r2SCAN meta-GGA predicts that ordered Al0.5In0.5N in R3m has an average volume per atom of 13 Å3/atom.
r2SCAN meta-GGA gives monoclinic GaAlO3 an average volume per atom of 10 Å3/atom.
GGA-PBEsol gives InTe in I4/mcm an average volume per atom of 30 Å3/atom. In the lab, InTe (Fm-3m) shows a volume of 29.22 Å³/atom (diffraction).
GGA-PBEsol predicts that ordered PbTe0.25S0.75 in Pm-3m has an average volume per atom of 28 Å3/atom.
GGA-PBEsol predicts that fcc Co has an average volume per atom of 10 Å3/atom. In the lab, it shows a volume of 11.13 Å³/atom (diffraction).
Tersoff (force field) gives lonsdaleite Si an average volume per atom of 20 Å3/atom. As measured, Si (Fd-3m) has a volume of 20.02 Å³/atom (298 K, diffraction).
MACE-MPA-0 (machine-learned potential) gives NiCu5 in C2/m an average volume per atom of 12 Å3/atom.
MACE-MPA-0 (machine-learned potential) gives Li4TaBiNbVO12 in R3 an average volume per atom of 11 Å3/atom.
r2SCAN meta-GGA predicts that TiTaVN3 in C2 has an average volume per atom of 10 Å3/atom.
PBE+D3(BJ) gives tetradymite-type Sb2SeTe2 in R-3m an average volume per atom of 30 Å3/atom. Experiment gives it a volume of 30.32 Å³/atom (302 K, diffraction).
GGA-PBEsol predicts that AuIn4 in C2/m has an average volume per atom of 24 Å3/atom.
DFT-LDA gives TiGeSi in Fdd2 an average volume per atom of 14 Å3/atom.
r2SCAN meta-GGA gives tetragonal LaVO4 in I41/amd an average volume per atom of 15 Å3/atom. Experiment gives LaVO4 (P21/c) a volume of 13.91 Å³/atom (diffraction).
GGA-PBE gives HfZrSi2O8 in I-4m2 an average volume per atom of 11 Å3/atom.
GGA-PBEsol predicts that FeB-type ZrSi has an average volume per atom of 17 Å3/atom. In the lab, it shows a volume of 17.41 Å³/atom (diffraction).
GGA-PBE gives Bi2O2Se in I4/mmm an average volume per atom of 19 Å3/atom. When it is measured, the volume is 18.49 Å³/atom (diffraction).
GGA-PBE gives CsRbGeF6 in F-43m an average volume per atom of 20 Å3/atom.
GGA-PBEsol predicts that Au2In4AgSn3 in Amm2 has an average volume per atom of 23 Å3/atom.
vdW-DF2 predicts that 1T-HfS2 in P-3m1 has an average volume per atom of 24 Å3/atom.
r2SCAN meta-GGA gives LaLuO3 in P21/m an average volume per atom of 15 Å3/atom.
GGA-PBEsol gives γ-SnF2 in P41212 an average volume per atom of 17 Å3/atom. In experiments on SnF2 (P212121), the volume is 18.11 Å³/atom (diffraction).
r2SCAN meta-GGA gives Sn3CSi12 in I-4m2 an average volume per atom of 21 Å3/atom.
PET-OMAD-S (machine-learned potential) predicts that Al3BN4 in P-43m has an average volume per atom of 9 Å3/atom.
PET-OMat-S+D3(BJ) (machine-learned potential) gives Cd4HgTeSe4 in Cm an average volume per atom of 30 Å3/atom.